1. HfSnPt₂S₈, atomically thin sheet: r2SCAN ionisation energy 6.56 eV
2. InI in Cmcm, (100) surface, 9.5 Å film: PBE0@PBE ionisation energy 5.91 eV
3. (11-20)-oriented In₂PSb surface in R3m, 6.6 Å thick film: PBEsol ionisation energy 4.87 eV
4. ScAlN2 in P3m1, (11-20) surface, 6.7 Å film: WC ionisation energy 4.42 eV
5. Al₃Se₂S, atomically thin sheet: PBE ionisation energy 5.91 eV
6. (010)-oriented InGaAlP₃ surface in Imm2, 9.9 Å thick film: PBEsol ionisation energy 5.33 eV
7. MoW₃S₄Se₄, atomically thin sheet: PBEsol (remark: doubtful) ionisation energy 5.84 eV
8. (110)-oriented chalcopyrite silver thiogallate surface, 4.1 Å thick film: r2SCAN ionisation energy 6.53 eV
9. KO3Br in R3m, (11-20) surface, 12.1 Å film: HSE06@PBE ionisation energy 7.58 eV
10. 3R-gallium(II) selenide, atomically thin sheet, 2-layer slab: r2SCAN ionisation energy 5.77 eV [observed: GaSe (P-6m2): ionisation energy 5.4 eV (ultraviolet photoemission in ultrahigh vacuum)]
11. germanium carbide, atomically thin sheet: PBEsol ionisation energy 4.92 eV
12. (001)-oriented Cu₂GaAlO₄ surface in Pnnm, 5.8 Å thick film: HSEsol ionisation energy 5.80 eV
13. GaAl3P3As in R3m, (11-20) surface, 9.7 Å film: PBEsol ionisation energy 5.45 eV
14. zinc-blende CdTe in F-43m, (110) surface, 11.5 Å film: PBEsol ionisation energy 5.24 eV [observed: ionisation energy 5.78 eV ((110) face)]
15. boron nitride in Fmm2, atomically thin sheet, 2-layer slab: optB88-vdW ionisation energy 6.00 eV
16. (001)-oriented alpha-tellurium dioxide surface in P4₁2₁2, 7.4 Å thick film: PBEsol ionisation energy 6.23 eV
17. (100)-oriented SnSiO₄ surface in P-42₁m, 9.1 Å thick film: HSE06@PBE ionisation energy 8.78 eV
18. (10-10)-oriented hexagonal-diamond germanium surface in P6₃/mmc, slab thickness 3.5 Å, H-passivated: PBEsol ionisation energy 4.80 eV
19. (11-20)-oriented InY₂AlN₄ surface in P3m1, 9.0 Å thick film: RPBE ionisation energy 3.33 eV
20. SbAsO₄ in P2₁/m, atomically thin sheet, 2-layer slab: r2SCAN+rVV10 ionisation energy 6.73 eV
21. (110)-oriented vacancy-ordered double perovskite cesium tin(IV) chloride surface, 11.0 Å thick film: PBEsol+D3(BJ) ionisation energy 6.83 eV
22. (0001)-oriented alpha-quartz silicon dioxide surface in P3₁21, 9.2 Å thick film: PBE+D3 ionisation energy 8.48 eV [observed: SiO2 (amorphous): ionisation energy 9.4 eV]
23. (100)-oriented MgAs₂O₆ surface in P4₂/mnm, 4.5 Å thick film: HSE06@PBE ionisation energy 9.73 eV
24. zinc-blende InSb in F-43m, (110) surface, 9.4 Å film: HSE03 ionisation energy 4.85 eV [observed: ionisation energy 4.77 eV (single crystal, (110) face, photoelectric threshold)]